Computed values

- CdCu2SeSiTe3 in #8: r²SCAN+rVV10+SOC atomic volume 26.1 Å³/atom
- SiC in P-6m2, at 1 GPa: GFN1-xTB (tight binding) atomic volume 15.2 Å³/atom [measured: SiC (R3m) at ambient pressure: volume = 10.36 Å³/atom (diffraction)]
- ordered InP0.375As0.5Sb0.125 in #6: PET-OMAD-S (machine-learned potential) atomic volume 27.9 Å³/atom
- TlTaF6 in R-3m: PET-MAD-S 1.6 (machine-learned potential) atomic volume 16.8 Å³/atom
- AgAlNiTi in #216: r²SCAN+rVV10 atomic volume 14.3 Å³/atom
- Ca2HgNSb in #123: DFT (r2SCAN) atomic volume 21.8 Å³/atom
- ordered In0.5Ga0.5Sb in #156: DFT (PBEsol) atomic volume 31.5 Å³/atom
- CdGaIrRh in #216: rSCAN atomic volume 15.0 Å³/atom
- ordered CdSe0.6Te0.4 in #71: DFT (PBEsol) atomic volume 24.2 Å³/atom
- Fr2K2BrCl3 in Pm: DFT (PBEsol) atomic volume 37.9 Å³/atom
- ordered Cd0.25Hg0.75O in #6: rVV10 atomic volume 16.2 Å³/atom
- B3P2Sb in #156, +1.5% (0001) biaxial strain: DFT (PBEsol) atomic volume 13.9 Å³/atom
- Cd4SSe3 in R3m, -1% biaxial strain in the (0001) plane: PET-OMat-S (machine-learned potential) atomic volume 28.6 Å³/atom
- Ag2IrLa4Ru in #6: BEEF-vdW atomic volume 27.6 Å³/atom
- Al2S6Sr3 in #139: TM atomic volume 22.9 Å³/atom
- ordered In0.75Ga0.25Se0.75S0.25 in #8, at 2 GPa: HSE06+D3(BJ) atomic volume 25.0 Å³/atom
- SrSi in Pnma: OFR2 atomic volume 27.0 Å³/atom [measured: SrSi (Cmcm): volume = 27.64 Å³/atom (diffraction)]
- FeIr2Rh in #119, at 6 GPa: mBEEF atomic volume 13.0 Å³/atom
- B4CaV in #191: r²SCAN+rVV10 atomic volume 9.6 Å³/atom
- Nb2WB6 in R-3m: PET-OMAD-S (machine-learned potential) atomic volume 8.9 Å³/atom
- MoNb3Ni3Ru3W2 in #2: DFT (PBEsol) atomic volume 14.1 Å³/atom
- rutile VO2 in P42/mnm: DFT (r2SCAN) atomic volume 9.7 Å³/atom [measured: volume = 9.77 Å³/atom (diffraction)]
- Li12Bi3Sb in Pm-3m: MACE-MPA-0 (machine-learned potential) atomic volume 18.6 Å³/atom
- O3W in #57: hybrid DFT (HSE06) atomic volume 13.9 Å³/atom [measured: O3W (P21/c): volume = 13.22 Å³/atom (diffraction)]
- BeCdHgSe3 in P3m1: PET-OMat-S (machine-learned potential) atomic volume 25.8 Å³/atom
- Al5As2Bi3 in #160: DFT (PBEsol) atomic volume 28.1 Å³/atom
- C3Lu2N6 in #167: PET-OMAD-S (machine-learned potential) atomic volume 14.9 Å³/atom [measured: volume = 15.13 Å³/atom (293 K, diffraction)]
- ordered Zr0.75Ti0.25Si in #8: DFT (PBEsol) (remark: doubtful: it relaxed to a cell whose proportions differ from the given one's by over 8%) atomic volume 16.6 Å³/atom
- In4SnGeS2 in I-4: OFR2 atomic volume 28.9 Å³/atom
- Ba2LaRuO6 in P-1, at 16 GPa: r²SCAN+D3(BJ)-ATM (remark: not the ground state) atomic volume 14.1 Å³/atom [measured: Ba2LaRuO6 (P-1) at ambient pressure: volume = 15.59 Å³/atom (diffraction)]
- LaSe2 in #12: hybrid DFT (HSE06) atomic volume 29.6 Å³/atom
- Sr2Ni2InSn5 in Amm2: hybrid DFT (HSE06) atomic volume 24.4 Å³/atom